DFT results

With r2SCAN, we obtain for La2NiAlO6 [R-3] (spins alternating (10-10) planes) a largest spin moment on one atom of 0.890 μB and an energy relative to the ferromagnetic start of -101.0 meV per Ni atom.
Calculations on ordered W0.75Mo0.25O3 [No. 25] (-1% equibiaxial strain in (010)) with HSE06@PBE yield a theoretical smallest direct gap of 1.998 eV.
Calculations on WIrNi2 [No. 139] (fixed WCoNi2 cell) with LDA yield a density of states within about 0.2 eV of the Fermi level of 0.649 states/eV per atom, a mean Fermi velocity of 4.018 10⁵ m/s and a largest spin moment on one atom of 0.000 μB.
With optB88-vdW, we obtain for InTaO4 [Cmcm] (-2.4% biaxial strain in the (001) plane) a hole mass (harmonic mean over directions) of 1.528 m_e, an energy relative to the unstrained cell of 7.615 meV/atom and a mean in-plane stress, positive in tension of -3.377 GPa.
Calculations on FeCr2S4 (iron chromium sulfide) [No. 227] with PET-OMat-S (machine-learned potential) yield a volume of 17.7 Å³/atom. Experimentally, it has a volume of 17.85 Å³/atom (diffraction).
With PBEsol, we obtain for La2Mn2CGa2 [No. 12] an energy of formation of -0.32 eV/atom.
Calculations on Sc3GaAl3N7 [No. 160] with PET-MAD-S 1.6 (machine-learned potential) yield a bulk modulus of 225 GPa.
Calculations on NbAg2 [No. 71] with MACE-MPA-0 (machine-learned potential) yield a bulk modulus of 129 GPa.
Calculations on CrIBr2 [No. 5] (spins antiparallel between neighbouring (001) planes) with r2SCAN+rVV10 yield a theoretical band gap of 1.71 eV.
With HSE06, we obtain for La2FeZnO6 [No. 148] (remark: doubtful: it includes the strain energy of another functional's geometry) an energy of formation of -2.50 eV/atom.
Calculations on NpSi2 [C2/c] (+1.2% uniaxial strain along [010]) with LDA yield a density of states within about 0.4 eV of the Fermi level of 1.940 states/eV per atom and a largest spin moment on one atom of 3.271 μB.
Calculations on YPo [Fm-3m] with PBEsol+SOC yield a volume of 30.6 Å³/atom. Experimentally, it has a volume of 30.53 Å³/atom (diffraction).
With PET-OMat-S (machine-learned potential), we obtain for CoAu5In2Bi2 [No. 156] (pressurized to 0.5 GPa) a volume of 22.2 Å³/atom.
With MACE-MPA-0 (machine-learned potential), we obtain for ordered Ga0.8Al0.2As [No. 82] a volume of 23.6 Å³/atom.
With r2SCAN, we obtain for NbNi [No. 123] (fixed NbPd cell) a reflectance at 589 nm of 58.54 %, a refractive index at 589 nm of 2.693, an extinction coefficient at 589 nm of 3.514, a refractive index at 193 nm of 0.873 and an extinction coefficient at 193 nm of 2.073.
With PET-OMat-S (machine-learned potential), we obtain for K2TeBrCl5 [No. 107] a volume of 33.0 Å³/atom.
With MACE-MPA-0 (machine-learned potential), we obtain for CrRu3 [No. 25] an energy of formation of 0.02 eV/atom.
Calculations on C7H3IN4 [No. 4] (pressurized to 1.5 GPa) with rVV10 yield a theoretical band gap of 2.28 eV.
With r2SCAN, we obtain for Pt5Au [No. 65] a density of 20.70 g/cm³, a mean distance to the nearest neighbour of 2.784 Å, a lattice constant a of 3.996 Å, a lattice constant b of 11.93 Å, a lattice constant c of 3.945 Å and a mean distance from the Au site to its 12 nearest neighbours of 2.816 Å.
Calculations on MnBi2O6 [No. 162] (fixed MgBi2O6 cell) with r2SCAN (remark: doubtful: the cell's symmetry or starting geometry may have kept it from a lower structure) yield a largest spin moment on one atom of 2.990 μB.
Calculations on La3RhZn3Sn2 [P-62m] with PET-MAD-S 1.6 (machine-learned potential) (remark: without LO-TO splitting) yield a top optical phonon of 157 cm-1.
With MACE-MPA-0 (machine-learned potential), we obtain for VMnGa [No. 107] an elastic constant C44 of 96.14 GPa, a Poisson's ratio (Hill average) of 0.260, a longitudinal speed of sound in a polycrystal of 5.855 km/s, a transverse speed of sound in a polycrystal of 3.334 km/s and an elastic Debye temperature of 469.7 K.
Calculations on Al2InAs3 [No. 36] (-0.75% axial strain in the [001] direction) with r2SCAN yield a volume of 24.4 Å³/atom.
Calculations on IrGe [No. 14] with PET-OMat-S (machine-learned potential) yield a shear modulus (Hill average) of 53.76 GPa, a Young's modulus (Hill average) of 143.8 GPa, a Poisson's ratio (Hill average) of 0.337, a longitudinal speed of sound in a polycrystal of 3.939 km/s, a transverse speed of sound in a polycrystal of 1.953 km/s and an elastic Debye temperature of 261.2 K. Experiment gives IrGe (Pnma) a Debye temperature of 160 K (polycrystal, calorimetric, T^3 term of normal-state low-temperature heat capacity).
With AM05, we obtain for MgHfPb2O6 [No. 216] an energy of formation of -1.61 eV/atom.
With r2SCAN+D3(BJ), we obtain for C2H6Cl5TaTe [No. 36] (pressurized to 1 GPa) a lattice constant a of 7.936 Å, a lattice constant b of 11.73 Å, a lattice constant c of 10.51 Å, a density of 3.501 g/cm³, a mean distance to the nearest neighbour of 1.649 Å and a shortest distance from H to its first shell of neighbours of 1.085 Å. In experiments on C2H6Cl5TaTe (Cmc21), a = 8.023, b = 11.998, c = 10.752 Å (100 K, diffraction, on the paper's own axes).
With r2SCAN+D3(BJ), we obtain for C2INO [No. 2] a volume of 20.6 Å³/atom.
With PBEsol, we obtain for ordered CoNiGe0.5Si0.5 [No. 99] (fixed Pt2Ni2GeSi cell) a density of states within about 0.2 eV of the Fermi level of 1.361 states/eV per atom, a spin polarisation near the Fermi level of -71.41 %, a shear modulus (Hill average) of 39.11 GPa, a Young's modulus (Hill average) of 103.5 GPa, an elastic constant C11 of 125.4 GPa and an elastic constant C12 of 80.33 GPa.
Calculations on Pt2CuAl4 [No. 166] with MACE-MPA-0 (machine-learned potential) (remark: without LO-TO splitting) yield a top optical phonon of 313 cm-1.
Calculations on Cu3GeTe4 [No. 121] with PBEsol yield a density of states within about 0.2 eV of the Fermi level of 0.420 states/eV per atom.
With r2SCAN, we obtain for TiNi2Si3 [No. 139] a density of states within about 0.4 eV of the Fermi level of 0.429 states/eV per atom.
With rMGGAC, we obtain for Ru3PtPdNi7 [No. 47] a density of states within about 0.4 eV of the Fermi level of 1.609 states/eV per atom.